DFT results

According to GW (G0W0 from PBE), indium(I) bromide (space group Cmcm) has a calculated smallest direct gap of 2.219 eV. Experiment gives it a smallest direct gap of 2.33 eV (2 K, polarised reflection). At the HSE06@PBE level, ordered Mg₀.₂₅Zn₀.₇₅O (space group Cm) (uniaxially strained by +1% along [001], zero transverse strain) shows a calculated smallest direct gap of 3.088 eV. Experimentally, Mg0.25Zn0.75O (alloy, P63mc) has a band gap of 3.83 eV (film, optical absorption). According to r2SCAN, ordered Ga₀.₂₅Sc₀.₇₅N (space group P4̄3m) has a calculated smallest direct gap of 2.422 eV. According to PBE, β-MoSi2 (space group P6222) (+2% biaxial strain in the (0001) plane) (remark: doubtful: the gap is so narrow that the bands may be crossed or inverted) has a calculated smallest direct gap of 0.380 eV. At the GW (G0W0 from PBEsol) level, Al1 Cu2 O4 Sc1 (space group P3̄m1) shows a calculated smallest direct gap of 3.535 eV. At the HSE06@PBE level, Al1 Ga1 In2 O6 (space group R3) (ε_biax = -2% in the (0001) plane) shows a calculated smallest direct gap of 3.978 eV. At the HSE03 level, tin carbide (space group P6₃mc) (input structure in space group P63mc) shows a calculated smallest direct gap of 1.453 eV. According to HSE06, Cu2 Ga1 In1 O4 (space group P3̄m1) (ε_biax = -2.4% in the (0001) plane) has a calculated smallest direct gap of 2.841 eV. According to PBE, 4H-silicon carbide (under biaxial strain of +1.5% in the (0001) plane, other dimensions fixed) has a calculated smallest direct gap of 3.350 eV. Measurements on unstrained SiC (3C, F-43m) find a smallest direct gap of 6.0 eV (298 K). At the PBEsol level, Hf2 O5 Rb2 (space group P4/mmm) shows a calculated smallest direct gap of 1.864 eV. At the PBEsol level, γ-magnesium orthosilicate (under biaxial strain of -3% in the (001) plane, other dimensions fixed) shows a calculated smallest direct gap of 5.455 eV. Experimentally, unstrained Mg2SiO4 (forsterite, olivine, Pnma) has a band gap of 8.8 eV (approximate). According to PBE+D3, silica (space group P3₁21) (ε_biax = +1.2% in the (0001) plane) has a calculated smallest direct gap of 6.505 eV. In the lab, unstrained SiO2 (P42/mnm) shows an optical gap of 8.75 eV (single crystal, 290 K, optical absorption threshold). At the HSE06@PBE level, ordered Hf₀.₇₅Zr₀.₂₅O₂ (space group P4̄m2) (at a pressure of 12 GPa) shows a calculated smallest direct gap of 6.427 eV. According to PBE0, C1 In2 S1 (space group P3m1) (ε_biax = +2% in the (0001) plane) has a calculated smallest direct gap of 1.056 eV. According to r2SCAN, potassium bromide (space group Fm3̄m) (fixed KCl cell) has a calculated smallest direct gap of 5.547 eV. In the lab, unstrained KBr (rock-salt, Fm-3m) shows a band gap of 7.5 eV (approximate). According to PBEsol+D3, Ge1 O6 Si2 (space group C222) (at a pressure of 2.5 GPa) has a calculated smallest direct gap of 4.780 eV. According to PBE, O6 Sr2 Ti1 Zr1 (space group I4/m) has a calculated smallest direct gap of 2.673 eV. At the HSE06 level, TiPtS4 (space group P2/m) shows a calculated smallest direct gap of 1.252 eV. At the PBEsol level, tantalum pentoxide (space group Cmmm) shows a calculated smallest direct gap of 2.700 eV. Experiment gives Ta2O5 (Amm2) a band gap of 4.0 eV (powder, diffuse reflectance). According to HSE06, As1 Ga1 In3 P1 Sb2 (space group Pm) has a calculated smallest direct gap of 0.459 eV. At the LDA level, rock-salt potassium chloride shows a calculated smallest direct gap of 5.119 eV. Measurements on it find a band gap of 8.7 eV. According to r2SCAN, Cd5ZnS5Se (space group P3m1) (at 0.5 GPa) has a calculated smallest direct gap of 1.171 eV. At the HSE06@PBE level, a free-standing 2D crystal of bismuth sulfide (biaxially strained in plane by +3.6%) shows a calculated smallest direct gap of 1.966 eV. According to HSE06@PBE, ilmenite-type sodium niobate (+2% [112̄0] uniaxial strain) has a calculated smallest direct gap of 5.923 eV. Experimentally, unstrained NaNbO3 (Pbcm) has a smallest direct gap of 4.45 eV (295 K, spectroscopic ellipsometry).